Calculated properties

NaCaCO3F (P-6m2); HSE06 hybrid DFT; volumetric mass density: 2.488 g/cm^3; mean nearest-neighbour distance: 1.738 Å; cell length a: 5.034 Å; cell parameter along the c axis: 4.321 Å; mean bond length between the Na site and its 9 nearest neighbours: 2.769 Å
HfSnSe<sub>2</sub>Te<sub>2</sub> (P-3m1); r2SCAN+D3(BJ) (remark: without LO-TO splitting); highest phonon wavenumber at q = 0 (without LO–TO splitting): 245 1/cm
WP2 (C2/m), +3% uniaxial strain along [100]; PET-MAD-S 1.6 (machine-learned potential); energy relative to the unstrained structure: 10.02 meV/atom; axial stress under uniaxial loading (tensile positive): 6.770 GPa
KSnH (Ama2), -1% biaxial strain in the (001) plane; N12-SX; theoretical smallest direct gap: 0.939 eV
Zr<sub>3</sub>WO<sub>8</sub> (P1); r2SCAN meta-GGA; theoretical VBM–CBM gap: 0.00 eV
PtCu<sub>4</sub> (I4/m); AM05; formation energy per atom: -0.09 eV atom⁻¹
TaNbMoNi (F-43m); PBEsol+SOC; density of electronic states g(E) within roughly 0.2 eV on either side of the Fermi level: 1.125 states/eV per atom
RbYS<sub>2</sub> (R3m); rSCAN; theoretical VBM–CBM gap: 2.85 eV; vs experiment: RbYS2 (R-3m): band gap 4.04 eV (doped, band edge in photoluminescence excitation)
BaLuO6I (P312), +2% biaxial strain in the (0001) plane; r2SCAN meta-GGA; frequency of the lowest Γ-point optical mode (negative values denote imaginary frequencies): 77.56 1/cm
ZrVC<sub>2</sub> (P6<sub>3</sub>/mmc); MACE-MPA-0 (machine-learned potential) (remark: doubtful: it relaxed to a cell whose proportions differ from the given one's by over 8%); mean atomic volume: 10.8 Å³/atom
BaAlSb<sub>2</sub>O<sub>8</sub> (P-3m1); HSE06 hybrid DFT (remark: without LO-TO splitting); highest phonon wavenumber at q = 0 (without LO–TO splitting): 886 1/cm
HfZr<sub>2</sub>N (C2); r2SCAN+SOC; formation energy per atom: -1.05 eV atom⁻¹